Calculated properties

When a (010)-oriented InGaAl2P2Sb2 surface (space group Cm) (film thickness 8.3 Å) is calculated with PBEsol+D3(BJ), the computed smallest direct gap is 1.129 eV. We ran r2SCAN+D3(BJ) on a (010)-oriented Hg3STe2 surface (space group Cmc21) (film thickness 7.7 Å) and found that its computed smallest direct gap is 0.988 eV. When a (110)-oriented Cs4TlCl5 surface (space group I4) (film thickness 15.1 Å) is calculated with DFT (LDA), the computed smallest direct gap is 3.958 eV. We ran DFT-HSE06 on trigonal potassium hexahydridosilicate and found that its computed smallest direct gap is 3.037 eV. When BaCuBSe3 (space group C2/m) is calculated with HISS+SOC, the computed smallest direct gap is 2.166 eV. When a (11-20)-oriented CdGeTeO6 surface (space group P312) (film thickness 7.6 Å) is calculated with DFT-HSE06, the computed smallest direct gap is 2.599 eV. When a (100)-oriented magnesium selenate surface (space group I-4) (film thickness 10.8 Å) is calculated with DFT (LDA), the computed smallest direct gap is 3.575 eV. When MgZn4O5 (space group Immm) is calculated with r2SCAN+D3(BJ), the computed smallest direct gap is 2.097 eV. Experiment gives Zn0.8Mg0.2O (alloy, Fm-3m) a smallest direct gap of 4.73 eV (film, abstract says band gap). We ran mBEEF on Fr2Zn2Te3 (space group C2/m) and found that its computed smallest direct gap is 0.943 eV. We ran HSE12 on the (11-20) surface of CdHg3Se2Te2 (space group R3m) (8.9 Å film) and found that its computed smallest direct gap is 1.696 eV. We ran DFT-r2SCAN on a (111) film of Sr2Rh (about 8 Å thick, with Na for the outermost Sr) and found that its computed smallest direct gap is 0.618 eV. We ran GW (G₀W₀@r2SCAN) on a two-dimensional crystal of GeBi2Se4 (space group R3m) (1L) and found that its computed smallest direct gap is 0.984 eV. We ran HISS on the (11-20) surface of Rb2LiRhH6 (space group P-3m1) (11.8 Å film) and found that its computed smallest direct gap is 4.407 eV. We ran r2SCAN+D3(BJ)-ATM on a (010)-oriented ordered GaP0.4Sb0.6 surface (space group Imm2) (film thickness 10.3 Å) and found that its computed smallest direct gap is 0.853 eV. Measurements on GaP0.4Sb0.6 (alloy, zinc blende, F-43m) find a band gap of 1.04 eV (film, 300 K, spectroscopic ellipsometry). We ran DFT-HSE06 on a (100)-oriented Cd2SnGeAs4 surface (space group I-4) (film thickness 12.0 Å) and found that its computed smallest direct gap is 1.130 eV. We ran DFT-r2SCAN on the (110) surface of Ag2PdSnF8 (space group P-1) (3.7 Å film) and found that its computed smallest direct gap is 1.475 eV. We ran DFT-HSE06 on orthorhombic calcium zirconate and found that its computed smallest direct gap is 5.675 eV. When the (100) surface of SrRuSb2 (space group P4/nmm) (4.4 Å film) is calculated with DFT-HSE06, the computed smallest direct gap is 1.006 eV. We ran SG4 on a film with its surfaces parallel to the (001) planes of strontium nitride fluoride (thickness ≈ 13 Å) and found that its computed smallest direct gap is 1.059 eV. We ran SG4 on a (010)-oriented Cs2BaI4 surface (space group C2/m) (film thickness 5.1 Å) and found that its computed smallest direct gap is 4.108 eV. We ran HISS on TlCdBr3 (space group Pnma) and found that its computed smallest direct gap is 3.994 eV. When In8TeS2Se5 (space group Pm) is calculated with HISS, the computed smallest direct gap is 1.630 eV and the hole mass (harmonic mean over directions) is 0.336 m_e. When a (110)-oriented ordered Ga0.5Al0.5Sb surface (space group I-42d) (film thickness 4.3 Å) is calculated with MS0, the computed smallest direct gap is 1.633 eV. We ran DFT-HSE06 on the (10-10) surface of Na3LuCl6 (space group R-3) (8.1 Å film) and found that its computed smallest direct gap is 6.010 eV.